crystal & symmetry & case & theory & result & experiment \\
\hline
Ba2 Hf3 O9 Sr1 & No. 65 & - & PBEsol & average volume per atom 14.3 A^3/atom & - \\
FeNi2 & Cmmm & +0.75% biaxial strain in the (100) plane & PET-OMat-S (machine-learned potential) & E$_{strain}$ 0.814 meV per atom; average in-plane stress (tensile positive) 1.506 GPa & - \\
Cd6Te5Se & P31m & +2.4% biaxial strain in the (0001) plane & PBE+D3 & calculated bandgap energy 0.45 eV & - \\
N3 Ta1 Ti1 Zr1 & No. 156 & - & PET-OMat-S (machine-learned potential) & average volume per atom 10.8 A^3/atom & - \\
Er1 Pt4 Re1 & No. 216 & - & PBEsol & average volume per atom 16.8 A^3/atom & - \\
Li2O & Fm-3m & at 12 GPa & GW (G0W0@LDA) & calculated bandgap energy 8.08 eV & Li2O (Fm-3m) at ambient pressure: optical gap = 6.6 eV (optical absorption) \\
Na1 S1 Sc1 Te1 & No. 10 & Pm site ordering, fraction of unlike pairs = 67% & PBE & crystallographic density D$_{x}$ 4.094 g/cc; average nearest-neighbour interatomic distance 2.730 Å & - \\
WMoRu6 & P-6m2 & -1.5% biaxial strain in the (11-20) plane & MACE-MPA-0 (machine-learned potential) & average volume per atom 14.2 A^3/atom & - \\
KEuHfWO6 & F-43m & at 4.5 GPa & PBEsol & lattice parameter a 7.962 Å; crystallographic density D$_{x}$ 8.545 g/cc; average nearest-neighbour interatomic distance 2.123 Å; shortest Hf nearest-neighbour distance 2.045 Å; longest Hf bond length in the first coordination shell 2.045 Å; relative volume variation -2.213 % & - \\
tin disulfide & No. 227 & +2% [110] uniaxial strain & PET-MAD-S 1.6 (machine-learned potential) & E$_{strain}$ 1.996 meV per atom; longitudinal stress in uniaxial tension (+) or compression (−) 1.351 GPa & - \\
Mg2ZnO3 & I4/mmm & - & HSE06@PBE & calculated direct gap E$_{g}$,dir 5.080 eV & - \\
Hf1 N4 Ti2 V1 & No. 10 & with the lattice vectors of HfTi$_{2}$NbN$_{4}$ & LDA & net magnetic moment μ 0.05 Bohr magnetons per atom & - \\